Computed values

When PdPb$_{2}$ in #140 is calculated with vdW-DF2, the longitudinal wave velocity v$_{l}$ is 2.36 km s⁻¹, the transverse sound velocity is 0.894 km s⁻¹ and the T$_{D}$ is 98.7 K. Measurements on PdPb2 (I4/mcm) find a Debye temperature of 147 K (single crystal, calorimetric, normal-state low-temperature specific heat).

We ran r2SCAN+D3 on cubic perovskite SrGeO$_{3}$ and found that its ε$_{∞}$ is 4.23.

When TbPO4 in I41/amd is calculated with BLYP, Reuss's bound, as under hydrostatic pressure, the K$_{0}$ is 121 GPa.

We ran r2SCAN+rVV10, corrected for spin-orbit coupling on pyrite-type OsSe$_{2}$ and found that its theoretical bandgap energy is 0.00 eV.

We ran vdW-DF-cx on C14 HfMn$_{2}$ in #194 and found that its net magnetization is 0.33 μ_B/atom.

We ran optB86b-vdW on Rb3Sb2Br9 in P-3m1 and found that its unit-cell parameter a is 7.748 angstrom and its lattice constant c is 9.622 angstrom. As measured, it has a = 7.939, c = 9.718 Å (diffraction).

When MnI2 in P-3m1 (on the r2SCAN+U+rVV10 structure) is calculated with LC-ωPBE, the theoretical bandgap energy is 8.12 eV. Measurements on MnI2 (P-3m1) find a band gap of 4.4 eV (film, 1 layer, scanning tunnelling microscopy and spectroscopy).

When BaIrO3 in Pm-3m is calculated with r²SCAN, the ΔE$_{f}$ is -1.71 eV atom⁻¹.

We ran vdW-DF2 on Si-I and found that its K$_{0}$ is 78 GPa. When it is measured, the bulk modulus is 100 GPa (single crystal, 298 K, from single-crystal elastic constants).

We ran HSEsol on CeRhIn5 in P4/mmm and found that its local spin moment on Ce is 0.97 μ_B. In the lab, it shows an ordered moment of 0.59 μB (tetragonal HoCoGa5-type, single crystal, for Ce, neutron diffraction refinement).

When LuAg$_{2}$ in #139 is calculated with r²SCAN, the cohesive energy per atom is 3.67 eV atom⁻¹.

When GdScO$_{3}$ in #62 is calculated with r2SCAN0 (remark: in its own antiferromagnetic order), the net magnetization is 0.00 μ_B/atom.

We ran rVV10 on rock-salt SrSe in Fm-3m and found that its polycrystalline shear modulus G is 28.1 GPa, its E$_{iso}$ is 69.4 GPa, its polycrystalline Poisson's ratio ν is 0.234, its elastic constant C$_{11}$ is 101 GPa, its elastic constant C$_{12}$ is 14.7 GPa and its elastic constant C$_{13}$ is 14.7 GPa.

We ran PBE on magnesite (MgCO3) in R-3c (remark: of the electrons alone, at long wavelengths) and found that its optical refractive index is 1.66 and its optical birefringence is 0.194. As measured, it has a refractive index of 1.634 (calcite type, geometric mean of ordinary (twice) and extraordinary indices) and a size of the birefringence of 0.191 (magnesite, at 589 nm, uniaxial negative).

When Ba$_{2}$BiFeS$_{5}$ in #62 is calculated with r2SCAN+D4 (remark: in its own antiferromagnetic order), the net magnetization is 0.00 μ_B/atom.

We ran vdW-DF-cx on orthorhombic SiS2 in Ibam and found that its mean atomic volume is 24.3 Å3/atom. Experimentally, it has a volume of 24.65 Å³/atom (diffraction).